{"compound": "Bi2Cl5F", "space_group": "I4/mmm", "method": "HSE06@PBE", "theoretical electronic band gap [eV]": 1.92}
{"compound": "LaLuSc₂Al₄O₁₂", "space_group": "C2/m, monoclinic", "method": "HSE", "remark": "doubtful: the k-points may have missed a band edge, or a crossing of bands", "theoretical electronic band gap [eV]": 5.30}
{"compound": "4H-SnS2", "space_group": "P63mc", "system": "sheet, 2 layers", "method": "PBE+D3(BJ)", "theoretical electronic band gap [eV]": 1.45, "measured": "bulk SnS2 (4-layer polytype, P63mc): band gap = 2.22 eV (optical absorption)"}
{"compound": "V₆BiSb₃", "space_group": "R3m, rhombohedral", "method": "optB86b-vdW", "theoretical electronic band gap [eV]": 0.00}
{"compound": "Ba₅P₄(100) surface", "space_group": "Pnma, orthorhombic", "system": "8.3 Å film", "method": "HSE", "theoretical electronic band gap [eV]": 0.99}
{"compound": "MgSiN₂(112̄0) surface", "space_group": "P3m1, trigonal", "system": "10.8 Å film", "method": "HSE06@PBE", "theoretical electronic band gap [eV]": 2.99, "measured": "bulk MgSiN2 (Pna21): band gap = 5.6 eV (X-ray emission and absorption)"}
{"compound": "ordered Sn₁.₅Ge₀.₅SiN₄", "space_group": "Pm, monoclinic", "method": "PBE0@PBE", "theoretical electronic band gap [eV]": 3.18}
{"compound": "CdCl2-type CoCl₂", "system": "sheet, 2 layers", "method": "LDA+U", "theoretical electronic band gap [eV]": 1.65, "measured": "CoCl2 (R-3m): band gap = 3.9 eV (film, 1 layer, scanning tunnelling spectroscopy at low temperature)"}
{"compound": "NaLaO₂(112̄0) surface", "space_group": "R3̄m, rhombohedral", "system": "7.2 Å film", "method": "HSE06@PBE", "theoretical electronic band gap [eV]": 3.75}
{"compound": "SnPtS₄", "system": "sheet", "method": "GGA-PBEsol", "theoretical electronic band gap [eV]": 1.19}
{"compound": "ordered AlAs₀.₅Sb₀.₅", "space_group": "Cm, monoclinic", "method": "HSE06@PBE", "theoretical electronic band gap [eV]": 1.67}
{"compound": "Bi₂Te₂S", "space_group": "R3m, rhombohedral", "system": "sheet, 1 layer", "method": "PBE+D3", "theoretical electronic band gap [eV]": 1.19, "measured": "bulk Bi2Te2S (R-3m): band gap = 0.22 eV (polycrystal, from the Seebeck coefficient against temperature)"}
{"compound": "NaTl", "system": "(110) film, about 8 Å thick", "method": "GGA-PBE", "theoretical electronic band gap [eV]": 0.00}
{"compound": "beta-Si3N4", "space_group": "P63/m", "method": "GLLB-SC", "theoretical electronic band gap [eV]": 7.25, "measured": "Si3N4 (amorphous): band gap = 5.0 eV (approximate value)"}
{"compound": "SnSi₂Ge₃(112̄0) surface", "space_group": "P3m1, trigonal", "system": "8.2 Å film, hydrogen-capped", "method": "GGA-PBE", "theoretical electronic band gap [eV]": 1.04}
{"compound": "Ru₃Ga(100) surface", "space_group": "I4/mmm, tetragonal", "system": "5.6 Å film", "method": "r²SCAN", "theoretical electronic band gap [eV]": 0.00}
{"compound": "Al₂Se₃(010) surface", "space_group": "Cc, monoclinic", "system": "13.4 Å film", "method": "PBE0@PBE", "theoretical electronic band gap [eV]": 3.60, "measured": "bulk Al2Se3 (Cc): band gap = 3.1 eV"}
{"compound": "PbSnO₂", "space_group": "P4mm, tetragonal", "method": "r²SCAN", "theoretical electronic band gap [eV]": 0.91}
{"compound": "WSTe", "space_group": "R3m, rhombohedral", "system": "sheet, 4 layers", "method": "DFT-LDA", "theoretical electronic band gap [eV]": 0.00}
{"compound": "rutile (TiO₂)", "system": "(100) surface, 7.0 Å film", "method": "GGA-PBE", "theoretical electronic band gap [eV]": 2.04, "measured": "bulk TiO2 (rutile, P42/mnm): band gap = 3.0 eV (bulk)"}
{"compound": "ordered Sc₀.₆Al₀.₂In₀.₂N", "space_group": "Imm2, orthorhombic", "method": "GGA-PBEsol", "theoretical electronic band gap [eV]": 1.03}
{"compound": "MoSeTe", "space_group": "Cm, monoclinic", "system": "sheet, 1 layer", "method": "rev-vdW-DF2", "theoretical electronic band gap [eV]": 1.33}
{"compound": "Si", "system": "(001) film, about 10 Å thick", "method": "r²SCAN", "theoretical electronic band gap [eV]": 0.00}
{"compound": "AlN", "system": "sheet", "method": "HSE06@PBE", "theoretical electronic band gap [eV]": 4.05}